Relaxed structures from a DFT study of interstitial Cr in NbO2 (I41/a)

They can include metastable forms and reference structures, such as a clean host or a free molecule. Learned potentials proposed many of the starting structures, and made any amorphous part.

A periodic cell (CrNb32O64, charge +5, atomic moments summing to 1 μB), relaxed in r2SCAN with forces of up to 0.18 eV/Å left:
97
Lattice="-6.8629 -6.8629 -2.9952 -6.8629 6.8629 -2.9952 0 0 -11.981" pbc="T T T"
Nb -11.981 -1.721 -16.681
O -11.94 0.211 -16.361
Nb -8.684 -2.087 -14.976
O -10.615 -1.901 -14.97
O -7.051 1.591 -14.885
O -10.08 1.692 -14.93
Nb -8.547 -5.064 -13.653
Nb -5.083 -1.627 -13.63
Nb -8.586 1.501 -13.602
O -5.096 -3.617 -13.452
O -8.62 -0.453 -13.473
O -11.943 0.343 -13.468
O -5.206 3.145 -13.532
O -8.483 3.603 -13.538
O -5.149 0.341 -13.437
O -8.591 -3.094 -13.252
Nb -8.441 5.093 -12.244
Nb -5.294 -5.11 -12.107
Nb -1.85 -1.798 -12.097
Nb -11.951 1.76 -12.138
Nb -5.271 1.806 -12.107
O -10.556 -1.707 -11.981
O -6.512 -1.693 -12.002
O -6.464 5.123 -11.974
O -7.204 -5.143 -11.932
O -3.77 -1.712 -11.931
O -7.253 1.731 -11.932
O -9.943 1.799 -11.934
O -3.33 1.818 -11.856
Nb -8.415 -1.685 -11.773
O -5.208 0.31 -10.701
O -5.124 -3.705 -10.511
O -8.58 -3.17 -10.491
O -1.669 -0.296 -10.526
O -8.631 -0.195 -10.456
O -11.922 0.419 -10.479
Nb -8.643 1.835 -10.422
O -5.349 3.006 -10.358
Nb -5.144 5.128 -10.418
Nb -5.106 -1.647 -10.285
O -8.271 3.867 -10.343
O -6.724 -1.743 -9.078
O -10.678 -1.761 -9.036
Nb -4.97 1.271 -8.988
O -7.122 1.644 -8.985
O -3.117 1.604 -9.018
O -10.038 1.89 -8.969
Cr -6.688 3.59 -9.008
O -6.649 5.549 -8.999
O -7.045 -5.147 -8.909
O -3.5 -1.897 -8.901
Nb -8.714 -1.696 -8.919
Nb -5.153 -1.673 -7.701
O -1.731 -0.336 -7.739
O -8.267 3.874 -7.68
O -8.593 -0.141 -7.572
O -11.931 0.398 -7.555
O -5.344 3.045 -7.642
Nb -5.164 5.107 -7.599
O -5.168 -3.772 -7.494
O -8.638 -3.214 -7.504
Nb -8.626 1.868 -7.502
Nb -11.993 -1.576 -7.357
O -5.221 0.294 -7.303
Nb -1.731 1.626 -7.312
Nb -8.417 -1.683 -6.24
Nb -5.345 -5.128 -6.055
O -3.356 1.835 -6.137
O -7.25 -5.158 -6
O -6.506 -1.767 -5.987
O -10.45 -1.679 -5.984
O -3.771 -1.712 -6.025
Nb -1.919 -1.291 -6.014
O -9.937 1.731 -6.002
O -7.26 1.712 -6.005
O -6.496 5.232 -6.028
Nb -11.934 1.708 -5.828
Nb -5.283 1.752 -5.804
Nb -8.449 5.129 -5.756
O -8.558 -3.071 -4.699
Nb -1.814 1.623 -4.678
O -5.15 0.18 -4.57
O -5.134 -3.794 -4.524
O -8.576 -0.452 -4.465
O -5.237 3.296 -4.488
O -8.53 3.547 -4.504
Nb -8.621 -5.035 -4.3
Nb -5.156 -1.815 -4.348
O -1.817 -0.335 -4.284
Nb -8.564 1.48 -4.318
Nb -5.032 1.717 -3.172
O -6.992 -5.164 -3.095
O -3.576 -1.858 -3.099
O -6.661 -1.799 -2.958
O -6.661 5.218 -2.979
O -3.129 1.719 -2.92
O -1.73 -0.227 -1.458

A periodic cell (CrNb32O64, charge +6), relaxed in HSE06:
97
Lattice="-6.8629 -6.8629 -2.9952 -6.8629 6.8629 -2.9952 0 0 -11.981" pbc="T T T"
Nb -11.984 -1.6 -16.61
O -12.314 0.44 -16.615
Nb -8.717 -1.704 -15.203
O -7.143 -4.766 -14.991
O -10.682 -1.631 -14.962
O -10.23 1.603 -15.041
O -7.001 1.74 -15.002
Nb -8.806 4.693 -14.981
Nb -5.164 -1.826 -13.695
Nb -8.596 1.802 -13.7
O -8.587 -0.311 -13.476
O -8.626 -3.074 -13.441
O -5.104 0.209 -13.44
O -12.122 0.26 -13.427
O -5.11 3.248 -13.441
O -5.178 -3.78 -13.264
O -8.589 3.747 -13.287
Nb -8.441 -1.696 -12.194
Nb -5.306 1.713 -12.122
O -7.252 -5.107 -12.003
O -3.777 -1.831 -11.958
O -10.532 -1.724 -11.952
Cr -0.26 0.17 -11.982
O -9.983 1.67 -12.042
O -7.185 1.686 -11.974
O -3.116 1.733 -11.974
O -6.514 5.173 -11.997
O -6.556 -1.704 -11.925
Nb -5.269 -5.189 -11.781
Nb -11.868 1.688 -11.815
Nb -8.431 5.155 -11.78
O -1.602 -0.415 -10.602
Nb -1.665 1.591 -10.587
O -5.184 -3.761 -10.484
O -8.613 -3.008 -10.464
O -8.617 -0.374 -10.464
O -12.047 0.165 -10.459
O -8.616 3.62 -10.518
O -5.119 0.332 -10.432
O -5.139 3.081 -10.417
Nb -8.585 -5.022 -10.306
Nb -5.168 -1.692 -10.314
Nb -8.619 1.628 -10.341
Nb -5.172 5.098 -10.327
O -3.617 -1.646 -9.054
O -7.07 -5.083 -9.029
O -6.649 -1.676 -8.968
O -7.093 1.681 -9.014
Nb -4.984 1.701 -9.004
O -3.085 1.677 -9.013
O -10.671 -1.688 -8.945
Nb -8.76 -1.694 -8.944
O -10.138 1.618 -8.91
O -6.694 5.082 -8.936
Nb -8.573 1.711 -7.66
Nb -5.18 5.032 -7.658
Nb -8.59 -5.09 -7.646
O -8.585 -3.082 -7.561
Nb -5.127 -1.615 -7.633
O -8.596 -0.301 -7.559
O -5.134 -3.623 -7.466
O -1.709 -0.156 -7.515
O -5.137 0.393 -7.491
O -5.139 3.017 -7.498
O -8.575 3.752 -7.493
Nb -12.038 -1.589 -7.336
O -12.296 0.391 -7.305
Nb -5.285 -5.143 -6.2
Nb -1.886 -1.688 -6.161
Nb -8.469 5.199 -6.198
O -10.511 -1.661 -6.052
O -7.234 -5.159 -5.985
O -6.524 -1.68 -6.015
O -7.185 1.723 -6.047
O -9.992 1.813 -6.017
O -3.236 1.751 -6.013
O -6.526 5.127 -5.961
O -3.771 -1.668 -5.933
Nb -8.424 -1.692 -5.833
Nb -5.312 1.715 -5.763
O -5.148 -3.759 -4.682
O -8.574 3.776 -4.705
O -8.651 -3.203 -4.547
O -8.62 -0.186 -4.527
O -1.647 -0.249 -4.548
O -5.17 0.324 -4.49
O -5.146 3.122 -4.498
Nb -5.156 -1.813 -4.277
Nb -8.584 1.826 -4.272
Nb -4.962 -4.742 -2.985
O -6.743 -1.715 -2.96
O -3.072 1.64 -3.008
O -6.69 5.022 -2.974
O -3.542 -1.633 -2.95
Nb -5.028 1.718 -2.776
O -1.579 -0.46 -1.404
Nb -1.693 1.59 -1.412

A periodic cell (CrNb32O64, charge +6), relaxed in HSE06 with forces of up to 0.17 eV/Å left:
97
Lattice="-6.8629 -6.8629 -2.9952 -6.8629 6.8629 -2.9952 0 0 -11.981" pbc="T T T"
Nb -11.959 -1.627 -16.607
O -12.297 0.412 -16.608
Nb -8.706 -1.684 -15.197
O -7.114 -4.838 -14.998
O -10.668 -1.643 -14.953
O -10.239 1.608 -15.037
O -7.018 1.744 -15.008
Nb -8.813 4.703 -14.98
Nb -5.16 -1.832 -13.693
Nb -8.608 1.812 -13.692
O -8.586 -0.302 -13.474
O -8.627 -3.061 -13.444
O -5.119 0.197 -13.445
O -12.122 0.256 -13.424
O -5.103 3.233 -13.433
O -5.182 -3.786 -13.264
O -8.594 3.755 -13.289
Nb -8.438 -1.679 -12.183
Nb -5.325 1.696 -12.123
O -7.259 -5.096 -12.003
O -3.779 -1.824 -11.957
O -10.526 -1.722 -11.952
Cr -0.155 0.079 -11.975
O -9.991 1.672 -12.035
O -7.205 1.682 -11.968
O -3.172 1.675 -11.961
O -6.502 5.168 -11.997
O -6.557 -1.702 -11.925
Nb -5.283 -5.196 -11.777
Nb -11.875 1.686 -11.81
Nb -8.417 5.168 -11.785
O -1.546 -0.399 -10.618
Nb -1.705 1.659 -10.579
O -5.186 -3.766 -10.484
O -8.607 -3 -10.467
O -8.615 -0.367 -10.461
O -12.047 0.158 -10.457
O -8.612 3.631 -10.526
O -5.136 0.322 -10.424
O -5.146 3.079 -10.424
Nb -8.59 -5.014 -10.305
Nb -5.166 -1.693 -10.31
Nb -8.635 1.64 -10.335
Nb -5.167 5.088 -10.324
O -3.61 -1.64 -9.055
O -7.072 -5.083 -9.03
O -10.658 -1.707 -8.954
O -6.646 -1.682 -8.965
O -7.105 1.693 -9.012
Nb -5.003 1.704 -9.005
O -3.103 1.711 -8.999
Nb -8.749 -1.689 -8.94
O -10.15 1.627 -8.91
O -6.69 5.087 -8.939
Nb -8.596 -5.082 -7.652
Nb -8.587 1.728 -7.659
Nb -5.176 5.029 -7.661
O -8.576 -3.077 -7.558
Nb -5.118 -1.621 -7.635
O -8.594 -0.29 -7.561
O -5.138 -3.625 -7.461
O -1.71 -0.145 -7.519
O -5.143 0.388 -7.493
O -5.151 3.015 -7.498
O -8.576 3.77 -7.485
Nb -12.012 -1.628 -7.339
O -12.281 0.357 -7.317
Nb -5.311 -5.152 -6.2
Nb -1.879 -1.681 -6.167
Nb -8.456 5.22 -6.187
O -10.489 -1.681 -6.053
O -7.246 -5.156 -5.986
O -6.517 -1.677 -6.018
O -7.192 1.726 -6.048
O -10.002 1.818 -6.017
O -3.242 1.751 -6.016
O -6.515 5.122 -5.962
O -3.764 -1.665 -5.938
Nb -8.412 -1.676 -5.837
Nb -5.319 1.703 -5.772
O -5.149 -3.759 -4.687
O -8.581 3.786 -4.703
O -1.646 -0.244 -4.55
O -8.65 -3.192 -4.544
O -8.623 -0.172 -4.528
O -5.178 0.318 -4.493
O -5.146 3.108 -4.505
Nb -5.146 -1.814 -4.283
Nb -8.598 1.84 -4.279
Nb -4.972 -4.729 -2.989
O -6.735 -1.714 -2.96
O -3.096 1.665 -3.035
O -6.67 4.976 -2.974
O -3.533 -1.616 -2.945
Nb -5.05 1.708 -2.78
O -1.523 -0.452 -1.384
Nb -1.751 1.647 -1.42

A periodic cell (CrNb32O64, charge +5, net moment 1 μB), relaxed in HSE06 with forces of up to 0.15 eV/Å left:
97
Lattice="-6.8629 -6.8629 -2.9952 -6.8629 6.8629 -2.9952 0 0 -11.981" pbc="T T T"
Nb -11.984 -1.725 -16.689
O -11.957 0.216 -16.403
Nb -8.694 -2.088 -14.985
O -10.59 -1.866 -14.974
O -7.076 1.648 -14.917
O -10.072 1.696 -14.929
Nb -8.573 -5.05 -13.688
Nb -5.111 -1.623 -13.652
Nb -8.581 1.502 -13.634
O -8.599 -0.44 -13.454
O -5.2 3.127 -13.491
O -8.492 3.658 -13.506
O -5.117 -3.605 -13.441
Nb -11.997 -1.692 -13.414
O -11.957 0.393 -13.431
O -5.19 0.351 -13.437
O -8.602 -3.084 -13.27
Nb -8.433 5.102 -12.242
Nb -5.303 -5.108 -12.146
Nb -1.867 -1.786 -12.146
Nb -5.29 1.8 -12.092
O -7.175 -5.136 -11.957
O -10.582 -1.706 -11.974
O -6.536 -1.7 -11.98
O -3.76 -1.705 -11.956
O -6.46 5.141 -11.967
O -7.253 1.706 -11.95
O -9.922 1.771 -11.929
O -3.347 1.788 -11.895
Nb -8.394 -1.7 -11.788
O -5.201 0.318 -10.682
O -5.117 -3.741 -10.472
O -8.581 -3.126 -10.505
O -8.608 -0.252 -10.492
O -1.652 -0.342 -10.508
O -11.958 0.454 -10.463
Nb -8.652 1.793 -10.421
O -5.356 2.986 -10.376
O -8.297 3.815 -10.357
Nb -5.11 -1.637 -10.264
Nb -5.089 -5.08 -9.114
O -10.658 -1.728 -9.012
O -6.71 -1.717 -9.041
Nb -4.952 1.271 -8.986
O -7.155 1.622 -8.995
O -3.137 1.588 -9.023
O -10.005 1.806 -8.988
Cr -6.723 3.544 -9.013
O -6.644 5.488 -8.989
O -7.037 -5.143 -8.95
O -3.483 -1.851 -8.926
Nb -8.712 -1.707 -8.861
Nb -5.131 -1.648 -7.723
O -1.707 -0.342 -7.713
O -5.346 3.041 -7.652
O -8.293 3.82 -7.681
Nb -5.144 5.117 -7.59
O -5.145 -3.797 -7.487
O -8.613 -3.221 -7.511
O -8.595 -0.165 -7.54
O -11.975 0.392 -7.549
Nb -8.629 1.837 -7.49
Nb -11.994 -1.587 -7.333
O -5.205 0.307 -7.325
Nb -1.733 1.617 -7.291
Nb -8.393 -1.705 -6.23
O -3.363 1.796 -6.107
O -7.219 -5.143 -5.991
Nb -5.364 -5.131 -6.032
O -6.512 -1.753 -6.007
O -10.474 -1.697 -6
O -3.738 -1.664 -6.016
Nb -1.909 -1.282 -6.011
O -9.946 1.743 -6.012
O -7.257 1.699 -5.995
O -6.495 5.211 -6.022
Nb -11.939 1.734 -5.831
Nb -5.283 1.743 -5.797
Nb -8.424 5.14 -5.758
O -8.574 -3.07 -4.68
Nb -1.786 1.613 -4.719
O -5.11 -3.769 -4.55
O -8.584 -0.432 -4.472
O -5.177 0.198 -4.546
O -5.221 3.278 -4.498
O -8.557 3.577 -4.514
Nb -8.62 -5.025 -4.276
Nb -5.144 -1.8 -4.334
O -1.79 -0.339 -4.31
Nb -8.578 1.474 -4.307
Nb -5.015 1.727 -3.172
O -6.991 -5.12 -3.061
O -3.594 -1.797 -3.056
O -6.656 -1.805 -2.983
O -6.644 5.176 -2.983
O -3.15 1.72 -2.941
O -1.706 -0.231 -1.465

A periodic cell (CrNb32O64, charge +4), relaxed in HSE06 with forces of up to 0.13 eV/Å left:
97
Lattice="-6.8629 -6.8629 -2.9952 -6.8629 6.8629 -2.9952 0 0 -11.981" pbc="T T T"
Nb -11.989 -1.729 -16.69
O -11.957 0.206 -16.412
O -6.983 -5.112 -15.025
Nb -8.714 -2.085 -14.986
O -10.619 -1.895 -14.947
O -10.073 1.708 -14.935
O -7.076 1.654 -14.917
Nb -8.572 -5.028 -13.689
Nb -5.129 -1.653 -13.658
Nb -8.586 1.513 -13.63
O -8.61 -0.431 -13.452
O -5.188 0.326 -13.451
O -11.951 0.366 -13.464
O -5.192 3.128 -13.489
O -8.494 3.663 -13.5
O -5.125 -3.608 -13.428
O -8.631 -3.068 -13.26
Nb -8.451 5.11 -12.235
Nb -5.303 -5.125 -12.149
Nb -1.879 -1.779 -12.133
Nb -11.89 1.73 -12.139
Nb -5.296 1.764 -12.124
O -7.173 -5.135 -11.963
O -6.56 -1.697 -11.969
O -3.77 -1.715 -11.957
O -10.647 -1.644 -11.966
O -7.219 1.717 -11.951
O -6.464 5.138 -11.97
O -9.937 1.774 -11.925
O -3.337 1.768 -11.9
Nb -8.416 -1.673 -11.777
O -5.187 0.303 -10.683
O -5.123 -3.755 -10.47
O -8.604 -3.115 -10.51
O -1.655 -0.339 -10.505
O -8.605 -0.232 -10.484
O -11.975 0.444 -10.466
O -5.29 2.987 -10.395
Nb -5.195 5.06 -10.403
Nb -5.125 -1.655 -10.263
Nb -8.605 1.84 -10.323
O -8.279 3.861 -10.344
O -7.027 -5.155 -8.955
O -10.683 -1.75 -9.034
O -6.726 -1.721 -9.037
Nb -4.947 1.241 -8.983
O -7.04 1.643 -8.987
O -3.125 1.586 -9.019
O -10.084 1.821 -8.964
Cr -6.604 3.637 -9.019
O -6.592 5.559 -8.986
O -3.493 -1.854 -8.927
Nb -8.73 -1.692 -8.878
Nb -5.145 -1.667 -7.725
O -1.7 -0.347 -7.707
O -8.28 3.876 -7.685
Nb -8.596 1.878 -7.617
O -5.279 3.031 -7.625
Nb -5.199 5.018 -7.588
O -5.16 -3.795 -7.504
O -8.62 -3.21 -7.523
O -8.593 -0.158 -7.535
O -11.989 0.383 -7.547
Nb -12.001 -1.58 -7.335
O -5.183 0.289 -7.317
Nb -1.726 1.613 -7.281
Nb -8.408 -1.694 -6.248
Nb -5.349 -5.14 -6.075
O -3.354 1.779 -6.089
O -7.221 -5.135 -5.97
O -6.525 -1.751 -6.009
O -10.48 -1.697 -6.002
O -3.745 -1.667 -6.012
Nb -1.917 -1.308 -6.004
O -7.236 1.707 -5.999
O -9.949 1.76 -6.024
O -6.505 5.207 -6.018
Nb -11.889 1.732 -5.843
Nb -5.296 1.726 -5.782
Nb -8.447 5.15 -5.751
O -8.591 -3.057 -4.686
Nb -1.765 1.61 -4.722
O -5.132 -3.761 -4.543
O -8.6 -0.429 -4.472
O -5.18 0.189 -4.527
O -5.212 3.273 -4.498
O -8.558 3.588 -4.508
Nb -8.604 -5.007 -4.27
Nb -5.162 -1.825 -4.337
O -1.784 -0.342 -4.303
Nb -8.576 1.481 -4.326
Nb -5.008 1.726 -3.167
O -3.605 -1.792 -3.053
O -6.678 -1.805 -2.98
O -6.646 5.168 -2.985
O -3.145 1.719 -2.939
O -1.709 -0.228 -1.457

A periodic cell (CrNb32O64, charge +4), relaxed in HSE06 with forces of up to 0.13 eV/Å left:
97
Lattice="-6.8629 -6.8629 -2.9952 -6.8629 6.8629 -2.9952 0 0 -11.981" pbc="T T T"
Nb -11.983 -1.722 -16.693
O -11.962 0.214 -16.41
O -6.993 -5.116 -15.031
Nb -8.696 -2.084 -14.983
O -10.594 -1.865 -14.975
O -10.078 1.702 -14.935
O -7.079 1.652 -14.915
Nb -8.572 -5.035 -13.69
Nb -5.113 -1.64 -13.659
Nb -8.591 1.502 -13.629
O -11.957 0.381 -13.45
O -5.197 3.137 -13.491
O -8.493 3.66 -13.507
O -5.125 -3.603 -13.438
Nb -11.998 -1.72 -13.413
O -8.603 -0.434 -13.449
O -5.189 0.341 -13.44
O -8.6 -3.075 -13.268
Nb -5.306 -5.115 -12.153
Nb -8.433 5.101 -12.241
Nb -1.868 -1.783 -12.147
Nb -11.9 1.765 -12.128
Nb -5.312 1.784 -12.113
O -7.173 -5.137 -11.96
O -10.584 -1.707 -11.973
O -6.537 -1.694 -11.979
O -3.762 -1.711 -11.958
O -6.46 5.143 -11.97
O -7.234 1.708 -11.945
O -9.951 1.767 -11.927
O -3.351 1.788 -11.887
Nb -8.4 -1.686 -11.779
O -5.182 0.314 -10.68
O -5.126 -3.741 -10.48
O -8.581 -3.118 -10.502
O -8.612 -0.258 -10.485
O -1.656 -0.343 -10.506
O -11.98 0.443 -10.476
O -5.345 2.999 -10.378
Nb -5.111 -1.642 -10.266
Nb -8.629 1.81 -10.319
O -8.287 3.825 -10.349
O -10.665 -1.723 -9.016
O -6.713 -1.714 -9.041
Nb -4.942 1.251 -8.984
O -7.061 1.601 -8.978
O -3.123 1.603 -9.019
O -10.104 1.797 -8.961
Cr -6.701 3.549 -9.011
O -6.635 5.496 -8.991
O -7.034 -5.147 -8.948
O -3.483 -1.857 -8.925
Nb -8.713 -1.704 -8.854
Nb -5.132 -1.657 -7.724
O -1.704 -0.344 -7.715
O -8.279 3.844 -7.681
Nb -8.621 1.844 -7.608
O -5.332 3.057 -7.641
Nb -5.147 5.1 -7.593
O -5.164 -3.791 -7.495
O -8.622 -3.22 -7.511
O -8.599 -0.168 -7.526
O -12.002 0.386 -7.546
Nb -11.996 -1.578 -7.336
O -5.174 0.298 -7.318
Nb -1.728 1.613 -7.283
Nb -8.395 -1.703 -6.233
Nb -5.36 -5.135 -6.062
O -3.361 1.8 -6.1
O -7.228 -5.141 -5.972
O -6.512 -1.751 -6.008
O -10.474 -1.697 -6.005
O -3.735 -1.67 -6.015
Nb -1.905 -1.281 -6.006
O -9.961 1.746 -6.016
O -7.245 1.699 -5.998
O -6.496 5.214 -6.02
Nb -11.903 1.732 -5.845
Nb -5.308 1.74 -5.791
Nb -8.424 5.138 -5.757
O -8.579 -3.067 -4.679
Nb -1.779 1.61 -4.718
O -5.138 -3.76 -4.547
O -8.587 -0.432 -4.469
O -5.175 0.198 -4.54
O -5.218 3.28 -4.501
O -8.557 3.577 -4.509
Nb -8.619 -5.021 -4.271
Nb -5.146 -1.813 -4.34
O -1.782 -0.339 -4.303
Nb -8.579 1.475 -4.322
Nb -5.019 1.73 -3.17
O -3.595 -1.792 -3.059
O -6.662 -1.793 -2.985
O -6.647 5.171 -2.984
O -3.157 1.72 -2.939
O -1.713 -0.231 -1.464

A periodic cell (CrNb32O64, charge +3, net moment 3 μB), relaxed in HSE06 with forces of up to 0.13 eV/Å left:
97
Lattice="-6.8629 -6.8629 -2.9952 -6.8629 6.8629 -2.9952 0 0 -11.981" pbc="T T T"
Nb -11.991 -1.585 -16.703
O -11.938 0.354 -16.269
O -6.988 -5.233 -15.006
Nb -8.704 -2.099 -14.98
O -10.572 -1.874 -14.989
O -10.071 1.714 -14.978
O -7.091 1.669 -14.932
O -6.745 5.159 -14.907
Nb -8.571 -5.036 -13.701
Nb -5.114 -1.933 -13.606
Nb -8.589 1.484 -13.635
O -5.121 -3.823 -13.516
O -8.6 -0.41 -13.494
O -11.946 0.264 -13.465
O -5.19 0.296 -13.482
O -5.21 3.149 -13.51
O -8.564 3.681 -13.473
O -8.568 -3.094 -13.287
Nb -8.392 5.128 -12.257
Nb -1.842 -1.783 -12.167
Nb -5.272 1.719 -12.244
Nb -11.926 1.777 -12.127
O -7.184 -5.161 -11.999
O -10.481 -1.746 -11.996
O -6.512 -1.703 -11.983
O -3.785 -1.695 -11.954
O -7.237 1.73 -11.968
O -6.509 5.15 -11.971
O -9.923 1.791 -11.938
O -3.346 1.777 -11.918
Nb -5.31 -5.105 -11.76
Nb -8.417 -1.698 -11.757
Nb -11.999 -1.724 -10.641
O -5.194 0.388 -10.632
O -5.126 -3.573 -10.49
O -8.545 -3.216 -10.465
O -1.713 -0.325 -10.508
O -8.594 -0.154 -10.476
O -11.95 0.388 -10.455
Nb -8.605 1.863 -10.441
O -8.328 3.869 -10.35
Nb -5.121 -1.585 -10.294
O -5.36 3.012 -10.346
Nb -5.131 5.097 -10.313
Nb -8.752 -1.691 -9.139
O -6.672 -1.686 -8.958
Nb -4.932 1.426 -8.983
O -7.167 1.598 -8.968
O -3.107 1.65 -9.006
O -9.995 1.816 -8.996
Cr -6.761 3.547 -8.991
O -6.691 5.505 -8.965
O -7.007 -5.127 -8.91
O -3.558 -1.789 -8.936
O -10.641 -1.731 -8.949
Nb -5.13 -1.608 -7.683
O -1.755 -0.339 -7.71
O -11.952 0.403 -7.706
O -5.333 3.064 -7.645
O -8.338 3.806 -7.645
O -5.12 -3.663 -7.477
O -8.555 -3.12 -7.521
O -8.566 -0.249 -7.523
Nb -8.628 1.828 -7.526
O -5.173 0.351 -7.352
Nb -12.024 -1.561 -7.274
Nb -1.712 1.615 -7.272
Nb -5.344 -5.063 -6.165
Nb -8.431 -1.693 -6.228
O -3.354 1.806 -6.072
O -7.204 -5.122 -6.002
O -10.421 -1.688 -5.991
O -6.52 -1.732 -5.984
O -3.748 -1.65 -5.982
Nb -1.906 -1.247 -5.999
Nb -11.936 1.353 -5.976
O -9.956 1.644 -6.045
O -7.255 1.692 -6.012
O -6.524 5.184 -6.009
Nb -5.289 1.741 -5.765
Nb -8.415 5.139 -5.766
O -8.538 -3.064 -4.701
Nb -1.769 1.639 -4.71
O -5.129 -3.829 -4.539
O -8.558 -0.441 -4.506
O -5.181 0.196 -4.512
O -5.242 3.258 -4.45
O -8.593 3.556 -4.537
Nb -8.604 -5.021 -4.289
Nb -5.154 -1.882 -4.317
O -1.798 -0.303 -4.292
Nb -8.582 1.489 -4.305
Nb -5.004 1.722 -3.154
O -3.615 -1.818 -3.051
O -6.65 -1.811 -2.974
O -3.124 1.758 -2.965
O -1.748 -0.22 -1.474

A periodic cell (CrNb32O64, charge +2), relaxed in HSE06 with forces of up to 0.18 eV/Å left:
97
Lattice="-6.8629 -6.8629 -2.9952 -6.8629 6.8629 -2.9952 0 0 -11.981" pbc="T T T"
O -11.991 0.175 -16.488
O -6.995 -5.074 -15.019
Nb -8.7 -2.06 -14.995
O -7.067 1.75 -14.999
O -10.581 -1.75 -14.936
O -10.088 1.649 -14.922
Nb -8.574 -4.991 -13.703
Nb -5.109 4.994 -13.704
Nb -5.123 -1.511 -13.626
Nb -8.548 1.537 -13.641
O -5.117 -3.603 -13.454
O -5.176 0.397 -13.483
O -8.552 3.732 -13.48
Nb -12.057 -1.603 -13.386
O -8.595 -0.388 -13.432
O -12.109 0.41 -13.368
O -8.592 -3.038 -13.268
O -5.157 3.039 -13.276
Nb -8.438 5.18 -12.266
Nb -5.289 -5.145 -12.213
Nb -1.852 -1.688 -12.135
O -7.19 -5.153 -11.985
O -10.629 -1.705 -11.954
O -6.558 -1.659 -11.952
Cr -13.462 -0.167 -11.998
O -7.188 1.683 -12.017
O -3.304 1.66 -12
O -9.949 1.818 -12.014
O -6.482 5.15 -11.959
O -3.77 -1.663 -11.942
Nb -8.421 -1.651 -11.777
Nb -5.273 1.65 -11.728
O -5.134 -3.766 -10.679
O -8.552 3.819 -10.705
Nb -12.069 -1.578 -10.557
O -12.147 0.45 -10.595
O -8.6 -3.164 -10.515
O -8.609 -0.214 -10.484
O -1.63 -0.233 -10.537
O -5.12 3.09 -10.494
O -5.173 0.25 -10.415
Nb -8.581 1.87 -10.27
Nb -5.108 -1.829 -10.246
O -7.032 -5.032 -9.012
Nb -4.924 -4.706 -8.979
O -6.717 -1.76 -9.024
Nb -8.731 -1.692 -8.952
O -10.666 -1.623 -9.004
O -10.207 1.665 -9.042
O -3.052 1.657 -8.98
O -7.003 1.759 -9.026
Nb -8.775 4.779 -9.005
O -6.599 4.772 -8.984
O -3.483 -1.608 -8.922
Nb -5.005 1.694 -8.813
Nb -5.141 -1.85 -7.715
Nb -8.598 1.869 -7.725
O -8.531 -0.174 -7.573
O -8.573 -3.208 -7.532
O -5.129 0.162 -7.495
O -5.103 3.199 -7.453
O -12.058 0.257 -7.428
Nb -1.731 1.636 -7.368
O -5.166 -3.794 -7.28
O -1.418 -0.383 -7.346
O -8.6 3.816 -7.3
Nb -8.436 -1.666 -6.273
Nb -5.328 1.679 -6.209
O -7.208 -5.161 -6.02
O -3.75 -1.786 -5.969
O -10.387 -1.673 -5.983
O -6.528 -1.695 -5.977
O -3.225 1.628 -5.99
O -9.94 1.698 -6.031
O -7.218 1.694 -6
O -6.522 5.182 -5.977
Nb -11.857 1.715 -5.827
Nb -8.458 5.16 -5.754
Nb -5.296 -5.168 -5.712
O -8.56 -3.037 -4.703
O -1.437 -0.382 -4.693
O -5.148 3.066 -4.683
Nb -1.722 1.615 -4.642
O -5.158 -3.72 -4.494
O -8.546 -0.393 -4.48
O -5.169 0.365 -4.467
O -8.597 3.646 -4.514
Nb -8.595 1.499 -4.361
Nb -8.586 -4.978 -4.27
Nb -5.18 -1.516 -4.341
Nb -5.133 5.015 -4.259
O -3.616 -1.59 -3.062
O -3.138 1.749 -3.051
O -6.665 -1.735 -2.965
Nb -5.02 2.076 -2.99
O -6.706 5.093 -2.958
O -1.712 -0.164 -1.489
